DFT results

compound & space group & system & experimental value & theory & remark & result \\
\hline
Cs2Al2P2S & C2/m & - & - & DFT (r2SCAN) & - & electron effective mass 0.41 electron masses \\
VPd7 & I4/mmm & -1% uniaxial deformation along [110] & - & PET-OMAD-S (machine-learned potential) & without LO-TO splitting & highest zone-center phonon 238 cm⁻¹ \\
Mg2SiGeSb4 & I-4 & - & - & PET-OMat-S (machine-learned potential) & without LO-TO splitting & highest zone-center phonon 318 cm⁻¹ \\
InAlPAs & R3m & +2% biaxial strain in the (0001) plane & - & GFN1-xTB (tight binding) & - & volume 24.2 Å³ per atom \\
Ca3PbGa4O10 & P1 & - & - & MACE-MPA-0+D3(BJ) (machine-learned potential) & - & transverse speed of sound in a polycrystal 3.129 km/s; elastic Debye temperature 446.7 K \\
SrPbF6 & R-3 & - & - & DFT (PBEsol) & without LO-TO splitting & highest zone-center phonon 541 cm⁻¹ \\
SbOCl2Br & C2/m & - & - & r2SCAN+D3(BJ) & - & density 3.977 g/cm³; mean distance to the nearest neighbour 2.240 Å; lattice constant a 13.08 Å; lattice constant b 3.788 Å; lattice constant c 11.34 Å; β of the conventional cell 121.0 ° \\
MnNi2CuN & P4/mmm & - & - & MACE-MPA-0 (machine-learned potential) & not the ground state & bulk modulus 174 GPa \\
InAuSn & F-43m & - & - & WC & - & volume 24.1 Å³ per atom \\
TiZnSi & Cmcm & - & - & HSE12 & - & calculated band gap 0.00 eV \\
CaScCu2Ga2 & P-3m1 & - & - & hybrid DFT (HSE06) & - & density of states within about 0.2 eV of the Fermi level 0.320 states/eV per atom; shear modulus (Hill average) 46.41 GPa; Young's modulus (Hill average) 112.7 GPa; elastic constant C11 172.4 GPa; elastic constant C12 45.14 GPa; elastic constant C13 20.85 GPa \\
BaBiBO4 & C2/m & - & - & DFT (r2SCAN) & - & electron effective mass 0.78 electron masses \\
CaCu2Ga3 & P6/mmm & - & - & PET-OMAD-S (machine-learned potential) & - & elastic constant C44 44.67 GPa; Poisson's ratio (Hill average) 0.249; longitudinal speed of sound in a polycrystal 4.610 km/s; transverse speed of sound in a polycrystal 2.664 km/s; elastic Debye temperature 346.7 K \\
Au2AgZn & P4/mmm & - & - & AM05 & - & volume 16.0 Å³ per atom \\
RbLaTl2Br6 & R3 & - & - & DFT (r2SCAN) & without LO-TO splitting & highest zone-center phonon 153 cm⁻¹ \\
L21 Rh2CuSn & - & - & - & SCAN & - & density of states within about 0.2 eV of the Fermi level 0.377 states/eV per atom; mean Fermi velocity 5.448 10⁵ m/s \\
TaMoCuPt & Pmmm & at the lattice parameters of TaMoIrPt & - & DFT (r2SCAN) & - & phonon-limited resistivity at 300 K 21.0 μΩ cm \\
Zr4AuCu & I422 & - & - & DFT (r2SCAN) & - & formation energy -0.27 eV per atom \\
Rh3NiAl2 & P4/mmm & - & - & MACE-MPA-0 (machine-learned potential) & - & volume 13.3 Å³ per atom \\
AlPS2Se2 & P1 & - & - & DFT (r2SCAN) & - & volume 24.9 Å³ per atom \\
Ti3S5O & P31m & - & - & PBEsol+DMFT & - & largest lasting moment of a d shell in the paramagnet 0.036 μB; largest instantaneous moment of a d shell 1.373 μB \\
TiRhAg2 & I4/mmm & - & - & DFT (r2SCAN) & without LO-TO splitting & highest zone-center phonon 228 cm⁻¹ \\
Hf2W3 & R-3m & - & - & PET-OMAD-S (machine-learned potential) & without LO-TO splitting & highest zone-center phonon 182 cm⁻¹ \\
Ba5OSe4 & Immm & - & - & DFT (r2SCAN) & - & volume 33.5 Å³ per atom \\
Au2In & I4/mmm & - & - & DFT (r2SCAN) & - & resistivity times mean free path, ρλ (in the basal plane) 9.024 10⁻¹⁶ Ω m²; resistivity times mean free path, ρλ (along c) 9.900 10⁻¹⁶ Ω m² \\
SrCaPt2Ga & Imm2 & - & - & r2SCAN+SOC & - & density of states within about 0.2 eV of the Fermi level 0.360 states/eV per atom \\
TiAgAl6 & P4/mmm & - & - & hybrid DFT (HSE06) & - & density of states within about 0.2 eV of the Fermi level 0.475 states/eV per atom \\
ordered Mg0.5Cd0.5HOCl & P3m1 & - & - & rev-vdW-DF2 & - & volume 14.0 Å³ per atom \\
Tl2SeSO5 & P1 & - & - & DFT (LDA) & - & electron effective mass 2.09 electron masses \\
InSbS3 & Pnma & - & - & DFT (PBEsol) & - & static dielectric constant 29.6 \\
LiThNSe & R-3m & +4.5% shear strain between [11-20] and [1-100] & - & hybrid DFT (HSE06) & - & calculated band gap 2.73 eV \\
LuSi2 & I41/amd & - & LuSi2 (P6/mmm): volume = 16.31 Å³/atom (diffraction) & MS0 & - & volume 18.0 Å³ per atom \\